KTaO3 (Pm-3m): theory against experiment

C12
- calculated, optB88-vdW: 77.2 GPa
- calculated, DFT-PBE: 72.05 GPa
- calculated, rev-vdW-DF2: 76.3 GPa
- calculated, vdW-DF-cx: 75.79 GPa
- calculated, DFT-HSE06: 85.14 GPa
- calculated, SevenNet-l3i5 (machine-learned potential): 73.03 GPa
- calculated, PET-MAD-S 1.6 (machine-learned potential): 75.38 GPa
- calculated, MACE-MPA-0 (machine-learned potential): 74.67 GPa
- calculated, optB86b-vdW: 76.9 GPa
- calculated, DFT (LDA): 82.11 GPa
- calculated, LAK: 86.5 GPa
- calculated, PBE0: 85.4 GPa
- calculated, DFT-PBEsol: 77.7 GPa
- calculated, DFT-r2SCAN: 82.9 GPa
- measured: 103 GPa (cubic, single crystal, 298 K)
- measured: 102.7 GPa (cubic perovskite, single crystal, Brillouin scattering)

Formation energy
- calculated, vdW-DF-cx: -2.797 eV/atom
- calculated, DFT (LDA): -3.169 eV/atom
- calculated, PBE0: -2.761 eV/atom
- calculated, r2SCAN+rVV10, corrected for spin-orbit coupling: -2.98 eV/atom
- calculated, HSE06+D3: -2.81 eV/atom
- calculated, DFT-r2SCAN: -2.928 eV/atom
- calculated, LAK: -3.038 eV/atom
- calculated, DFT-HSE06: -2.739 eV/atom
- calculated, optB86b-vdW: -2.87 eV/atom
- calculated, revPBE: -2.489 eV/atom
- calculated, DFT-PBEsol: -2.754 eV/atom
- calculated, MS2: -2.715 eV/atom
- calculated, DFT-PBE: -2.657 eV/atom
- calculated, r2SCAN0: -2.945 eV/atom
- measured: -1408 kJ/mol, or -2.919 eV/atom (formation enthalpy, perovskite, powder, calorimetry)

Density
- calculated, DFT-HSE06: 7.03 g/cm³
- calculated, DFT-PBEsol: 7.006 g/cm³
- calculated, DFT-PBE: 6.808 g/cm³
- calculated, DFT-r2SCAN: 7.01 g/cm³
- calculated, HSE06+D3: 7.17 g/cm³
- calculated, r2SCANh: 7.06 g/cm³
- calculated, r2SCAN+rVV10: 7.05 g/cm³
- calculated, DFT (LDA): 7.156 g/cm³
- calculated, HSEsol: 7.16 g/cm³
- measured: 7.022 g/cm³ (cubic perovskite, calculated from crystal structure)
- measured: 6.97 g/cm³ (perovskite)
- measured: 7.012 g/cm³ (cubic perovskite)
- measured: 7.013 g/cm³ (perovskite type, X-ray cell volume)

Bulk modulus
- calculated, DFT-PBE: 188 GPa
- calculated, PET-OMAD-S+D3(BJ) (machine-learned potential): 200.3 GPa
- calculated, PBE0: 213 GPa
- calculated, MS2: 209 GPa
- calculated, DFT-HSE06: 212.2 GPa
- calculated, PET-MAD-S 1.6 (machine-learned potential): 181.6 GPa
- calculated, MACE-MPA-0 (machine-learned potential): 174.7 GPa
- calculated, rVV10: 190 GPa
- calculated, vdW-DF2: 178 GPa
- calculated, DFT (LDA): 218.4 GPa
- calculated, DFT-r2SCAN: 209 GPa
- calculated, DFT-PBEsol: 203.7 GPa
- calculated, r2SCAN+D3: 213 GPa
- calculated, optB86b-vdW: 199 GPa
- measured: 235 GPa (cubic perovskite, adiabatic)
- measured: 230 GPa

Direct gap
- calculated, r2SCAN+rVV10: 3.27 eV
- calculated, DFT (LDA): 2.72 eV
- calculated, DFT-r2SCAN: 3.26 eV
- calculated, GW (G0W0@LDA): 4.31 eV
- calculated, DFT-PBE: 2.80 eV
- calculated, GW (G0W0@PBE): 4.04 eV
- calculated, LC-ωPBE, on the r2SCAN structure: 9.46 eV
- calculated, HLE17: 2.96 eV
- calculated, GW (G0W0@r2SCAN): 4.61 eV
- calculated, GW (G0W0@PBEsol): 4.06 eV
- calculated, DFT-PBEsol: 2.71 eV
- calculated, mBJ: 4.22 eV
- calculated, DD-r2SCANH with spin-orbit coupling, on the r2SCAN structure: 4.69 eV
- calculated, LAK: 3.48 eV
- measured: 4.35 eV (smallest direct gap, single crystal, spectroscopic ellipsometry)
- measured: 4.15 eV (smallest direct gap, 295 K, spectroscopic ellipsometry)

Poisson's ratio
- calculated, DFT-PBEsol: 0.239
- calculated, BLYP: 0.224
- calculated, DFT (LDA): 0.242
- calculated, BEEF-vdW: 0.226
- calculated, rev-vdW-DF2: 0.235
- calculated, r2SCAN+D3: 0.234
- calculated, DFT-HSE06: 0.234
- calculated, optB88-vdW: 0.235
- calculated, DFT-PBE: 0.23
- calculated, B3LYP: 0.232
- calculated, PBE0: 0.235
- calculated, r2SCAN0: 0.235
- calculated, vdW-DF3-opt2: 0.236
- calculated, revTPSS: 0.235
- measured: 0.27

Electron mass
- calculated, DFT-PBE: 0.405 m_e
- calculated, r2SCAN-L: 0.425 m_e
- calculated, vdW-DF: 0.417 m_e
- calculated, revPBE: 0.405 m_e
- calculated, DFT-HSE06: 0.406 m_e
- calculated, SCAN: 0.414 m_e
- calculated, DFT-PBEsol: 0.387 m_e
- calculated, DFT-r2SCAN: 0.418 m_e
- calculated, DFT (LDA): 0.376 m_e
- calculated, rSCAN: 0.402 m_e
- calculated, mBJ+SOC: 0.513 m_e
- calculated, rev-vdW-DF2: 0.393 m_e
- calculated, LMBJ: 0.538 m_e
- calculated, WC: 0.387 m_e
- measured: 0.8 m_e (perovskite, density-of-states, Seebeck coefficient)
- measured: 0.69 m_e (perovskite)
- measured: 0.5 m_e (density-of-states, degenerate n-type, Schottky barrier tunnelling)

Lattice constant a
- calculated, DFT-HSE06: 3.986 Å
- calculated, rev-vdW-DF2: 4.004 Å
- calculated, vdW-DF3-opt2: 4 Å
- calculated, MS2: 3.986 Å
- calculated, RPBE: 4.055 Å
- calculated, LAK: 4.006 Å
- calculated, DFT-PBEsol: 3.99 Å
- calculated, DFT-PBE: 4.029 Å
- calculated, PBE+D3: 4.004 Å
- calculated, SCAN: 3.978 Å
- calculated, DFT (LDA): 3.952 Å
- calculated, DFT-r2SCAN: 3.99 Å
- calculated, PBE0: 3.986 Å
- calculated, B3LYP: 4.017 Å
- measured: 3.989 Å (single crystal)
- measured: 3.988 Å (298 K, diffraction)
- measured: 3.989 Å (perovskite, cubic or pseudocubic cell)

Thermal expansion at 300 K
- calculated, PET-OMAD-S (machine-learned potential): 6.814 10⁻⁶/K
- calculated, DFT-PBEsol: 6.35 10⁻⁶/K
- measured: 6.7 10⁻⁶/K (cubic perovskite, single crystal)
- measured: 6.8 10⁻⁶/K (single crystal)

Shear modulus
- calculated, MACE-MPA-0 (machine-learned potential): 112.1 GPa
- calculated, PBE0: 137 GPa
- calculated, rev-vdW-DF2: 127 GPa
- calculated, DFT-HSE06: 137 GPa
- calculated, DFT-PBE: 123 GPa
- calculated, DFT-r2SCAN: 135 GPa
- calculated, r2SCAN+rVV10: 137 GPa
- calculated, MS2: 134 GPa
- calculated, DFT (LDA): 135 GPa
- calculated, PET-OMAD-S+D3(BJ) (machine-learned potential): 124.6 GPa
- calculated, DFT-PBEsol: 128.9 GPa
- calculated, HSE06+D3: 142 GPa
- calculated, revPBE: 119 GPa
- calculated, AM05: 128 GPa
- measured: 124 GPa